First-principles data

compound & symmetry & system & theory & remark & result & expt. \\
\hline
Ruddlesden-Popper MnO4Sr2 & - & - & PBEsol & - & average volume per atom 12.6 Å3/atom & volume 12.80 Å³/atom (diffraction) \\
C4GeSi3Sn2 & R3m & - & revPBE & - & calculated bandgap 0.00 eV & - \\
PPbSbSi & R3m & on the lattice of PbSiAsSb & rev-vdW-DF2 & without LO-TO splitting & highest-frequency Γ mode without LO–TO splitting 489 1/cm & - \\
SnGe3Si12 & R3m & +0.75% biaxial strain in the (0001) plane & PET-MAD-S 1.6 (machine-learned potential) & - & average volume per atom 21.7 Å3/atom & - \\
Ga3InS4 & P3m1 & +3% uniaxial strain along [1-100] & PBE+D3(BJ) & - & average volume per atom 23.0 Å3/atom & - \\
MoNb & Cmmm & -1% biaxial strain in the (001) plane & SCAN & - & average volume per atom 16.4 Å3/atom & - \\
TiS & P-6m2 & - & BLYP & - & average Fermi velocity 2.365 10⁵ m/s & - \\
wurtzite boron nitride & - & - & LAK & without LO-TO splitting & highest-frequency Γ mode without LO–TO splitting 1148 1/cm & BN (hexagonal layered (h-BN), P63/mmc): highest zone-centre phonon 1365 cm⁻¹ (powder, Raman spectroscopy) \\
chalcopyrite lithium indium diselenide & - & - & PBE & - & mass density 4.292 g/cc; mean nearest-neighbor separation 2.586 Å; unit-cell edge length a 6.040 Å; cell length c 11.87 Å; Se-site bond length averaged over the 4 nearest neighbours 2.600 Å & a = 5.807, c = 11.81 Å (powder); LiInSe2 (orthorhombic, Pna21): density 4.47 g/cm³ \\
Fe2CoPt2 & I4mm & - & PET-OMat-S (machine-learned potential) & - & average volume per atom 13.4 Å3/atom & - \\
Mo3NbS7Se & P3m1 & - & GFN1-xTB (tight binding) & doubtful: it relaxed to a cell whose proportions differ from the given one's by over 8% & single-crystal elastic constant C33 89.83 GPa; single-crystal elastic constant C44 4.19 GPa; isotropic Poisson ratio (VRH) 0.326 & - \\
MgSe3Zn2 & P3m1 & on the lattice of MgZn2S3 & mBJ & - & calculated lowest direct bandgap 3.490 eV & - \\
Al2In & I4/mmm & at 8 GPa & PET-OMAD-S (machine-learned potential) & - & average volume per atom 17.5 Å3/atom & - \\
2H-silicon carbide & - & started as wurtzite & Tersoff (force field) & - & average volume per atom 10.4 Å3/atom & volume 10.34 Å³/atom (diffraction) \\
GdLuO3 & P3m1 & on the lattice of LaLuO3 & HSE06 & - & magnetic moment per atom 1.40 Bohr magnetons per atom & - \\
MnCo7 & P4/mmm & - & PBEsol & - & average volume per atom 10.7 Å3/atom & - \\